Calculated properties

Task: estimate the DFT (PBE) result for In2PAs (P-4m2) (+2% uniaxial deformation along [100]).
Answer: strain energy per atom 2.231 meV atom⁻¹ and stress along the uniaxial loading direction (positive for tension) 1.423 GPa

Task: estimate the DFT (PBE) result for InAl3Sb4 (indium aluminum antimonide) (Amm2).
Answer: conduction-band effective mass 0.05 m₀

Q: What does vdW-DF-cx give for w-BN (P63mc) (+2% uniaxial strain along [0001], other dimensions held)?
A: The strain energy per atom is 7.410 meV atom⁻¹ and the stress along the uniaxial loading direction (positive for tension) is 19.15 GPa.

When ScRu (Pm-3m) is measured, the Young's modulus is 155 GPa (B2).
Q: What does DFT (PBE) give for B2 ScRu?
A: The density of states within about 0.2 eV of the Fermi energy is 0.965 states/eV per atom, the mean Fermi velocity ⟨vF⟩ is 4.977 10⁵ m/s, the Voigt–Reuss–Hill shear modulus is 54.71 GPa, the VRH Young's modulus is 145.5 GPa, the elastic tensor component C11 is 242.3 GPa and the elastic tensor component C12 is 92.60 GPa.

Measurements on HfPt (Pm-3m) find a volume of 16.85 Å³/atom (diffraction).
Task: estimate the r2SCAN meta-GGA result for B33 HfPt (Cmcm).
Answer: atomic volume 18.5 A^3/atom

Measurements on YAlO3 (orthorhombic, Pnma) find a density of 5.35 g/cm³ (single crystal, undoped).
Q: What does DFT (PBEsol) give for YAlO3 (yttrium aluminum oxide) (Imma) (-0.75% uniaxial deformation along [001])?
A: The a-axis length is 5.200 angstrom, the lattice parameter b is 7.431 angstrom, the cell length c is 5.198 angstrom, the density is 5.419 g/cm3, the average nearest-neighbor distance is 1.950 angstrom and the smallest first-neighbour distance of yttrium is 2.210 angstrom.

Task: estimate the DFT (PBE) result for cubic CaTiO3 (remark: without LO-TO splitting).
Answer: highest phonon wavenumber at q = 0 (without LO–TO splitting) 559 cm-1

Q: What does HSE06 hybrid DFT give for In2GaAs3 (indium gallium arsenide) (Imm2) (keeping the In2GaP3 lattice)?
A: The computed minimum direct band gap is 1.386 eV.